Q: What does PW91 give for orthorhombic LiHS [Ama2] (applied [001]–[010] shear of +4.5%)?
A: The ⟨ε∞⟩ is 3.193 and the mean long-wavelength refractive index is 1.787.

Task: estimate the DFT-r2SCAN result for tetragonal indium gallium aluminum nitride (InGaAl2N4) [I-4] (at p = 2.5 GPa).
Answer: ⟨ε∞⟩ 5.142

Q: What does PBE+D3(BJ) give for NaCl-type NaBr?
A: The ⟨ε∞⟩ is 2.908, the mean long-wavelength refractive index is 1.705 and the birefringence n∥ − n⊥ relative to the optic axis is 0.000.
As measured, it has an electronic permittivity of 2.6 (table mostly at 300 K) and a refractive index of 1.62 (rocksalt, single crystal).

Q: What does DFT-PBEsol give for tetragonal Cs-Mg-Bi compound CsMgBi [P4/nmm] (remark: doubtful)?
A: The ⟨ε∞⟩ is 9.978 and the mean long-wavelength refractive index is 3.159.

Task: estimate the DFT-PBEsol result for monoclinic barium calcium magnesium arsenide (BaCaMg4As4) [P2/m] (-1.6% (001) biaxial strain) (remark: doubtful).
Answer: ⟨ε∞⟩ 9.419 and mean long-wavelength refractive index 3.069

Q: What does DFT-PBEsol give for cubic Al4PAs3 [P-43m] (+1% [001] uniaxial strain) (remark: doubtful)?
A: The ⟨ε∞⟩ is 9.247 and the mean long-wavelength refractive index is 3.041.

Q: What does DFT-r2SCAN give for sulvanite-type Cu3NbS4?
A: The ⟨ε∞⟩ is 6.314, the mean long-wavelength refractive index is 2.513 and the birefringence n∥ − n⊥ relative to the optic axis is 0.000.

Task: estimate the PBE+D3(BJ) result for α-CsCl.
Answer: ⟨ε∞⟩ 2.741, mean long-wavelength refractive index 1.656 and birefringence n∥ − n⊥ relative to the optic axis 0.000
In experiments on it, the electronic permittivity is 2.6 and the refractive index is 1.6418 (at 589 nm).

Q: What does DFT-PBEsol give for rocksalt TlBr [Fm-3m] (fixed TlI cell)?
A: The ⟨ε∞⟩ is 4.525, the mean long-wavelength refractive index is 2.127 and the birefringence n∥ − n⊥ relative to the optic axis is 0.000.
Experiment gives unstrained TlBr (Pm-3m) an electronic permittivity of 5.4 (table mostly at 300 K) and a refractive index of 2.338 (at 9980 nm, 318 K).

Q: What does DFT-PBE give for rhombohedral Ag2ClBr [R-3m] (-1.5% (0001) biaxial strain) (remark: doubtful)?
A: The ⟨ε∞⟩ is 5.491.

Q: What does DFT-PBEsol give for tetragonal cadmium indium selenide (CdIn2Se4) [P-42m] (applied [110]–[001] shear of +6.75%) (remark: doubtful)?
A: The ⟨ε∞⟩ is 8.376 and the mean long-wavelength refractive index is 2.894.

Q: What does PBE+D3(BJ) give for δ-GaSe [P63mc] (-1.2% (0001) biaxial strain) (remark: doubtful)?
A: The ⟨ε∞⟩ is 7.818 and the mean long-wavelength refractive index is 2.796.
Measurements on unstrained GaSe (phase not stated) find an electronic permittivity of 7 (single crystal, optical dielectric constant) and a refractive index of 2.94 (at 589 nm).

Task: estimate the DFT-r2SCAN result for α-Si3N4.
Answer: ⟨ε∞⟩ 4.027, mean long-wavelength refractive index 2.007 and birefringence n∥ − n⊥ relative to the optic axis -0.013
Experimentally, Si3N4 (P31c) has a refractive index of 2.1 (α, single crystal). Experimentally, Si3N4 (amorphous) has an electronic permittivity of 3.8.

Task: estimate the DFT-PBE result for orthorhombic barium titanium oxide (BaTiO3) [Amm2] (+1.5% [001] uniaxial strain).
Answer: ⟨ε∞⟩ 5.755 and mean long-wavelength refractive index 2.399
When unstrained BaTiO3 (orthorhombic, Amm2) is measured, the refractive index is 2.395 (at 589 nm, least principal value). When unstrained BaTiO3 (tetragonal perovskite, P4mm) is measured, the electronic permittivity is 5.3 (single crystal, ellipsometry).

Q: What does r2SCAN+D3(BJ) give for monoclinic Sb2S3 [C2/m] (-3% (001) biaxial strain) (remark: doubtful)?
A: The ⟨ε∞⟩ is 9.317 and the mean long-wavelength refractive index is 3.052.
Measurements on unstrained Sb2S3 (amorphous) find a refractive index of 2.943 (at 800 nm, ellipsometry). Measurements on unstrained Sb2S3 (orthorhombic, Pnma) find an electronic permittivity of 7.2 (in the basal plane).

Task: estimate the DFT-PBEsol result for In3AlP4 [R3m] (+1% biaxial strain in the (0001) plane) (remark: doubtful).
Answer: ⟨ε∞⟩ 10.62 and mean long-wavelength refractive index 3.258